DFT results

crystal	space group	system	experiment	functional	remark	CBM depth below vacuum [eV]
(11-20)-oriented Zn3Hg2S5 surface	#160	5.9 Å film	-	DFT (PBEsol)	-	4.19
lithium gallium sulfide	-	thin (11-20)-oriented layer, about 8 Å thick (on the ordered crystal's own axes), with O for the outermost S	-	r2SCAN+rVV10	-	3.32
orthorhombic germanium monoselenide	-	2D sheet, 3 layers	GeSe (Pnma): electron affinity = 4.27 eV (ionisation energy less the band gap)	rVV10	-	3.81
2H-vanadium ditelluride	#194	2D sheet, 1 layer	-	rev-vdW-DF2	-	5.13
MgZn4S5	R3m	(11-20) surface, 3.9 Å film	-	DFT (PBE)	-	3.23
(100)-oriented cristobalite-type boron arsenate surface	#82	4.6 Å film	-	PBE+D3(BJ)	-	3.63
(11-20)-oriented Al3GaO6 surface	#148	9.8 Å film	-	hybrid DFT (HSE06)	-	3.74
BiSb5Se6Te3	-	2D sheet	-	DFT (PBEsol)	-	4.87
(111)-oriented silicon surface	-	9.4 Å film, hydrogen-capped	-	DFT (r2SCAN)	-	3.62
(001)-oriented lanthanum niobate surface	#88	11.5 Å film	-	DFT (PBEsol)	-	2.99
BiSbS3	R3m	sheet, 3 layers	-	PBE+D3(BJ)	doubtful	5.19
(110)-oriented lithium metasilicate surface	#36	4.6 Å film	-	DFT (r2SCAN)	-	2.07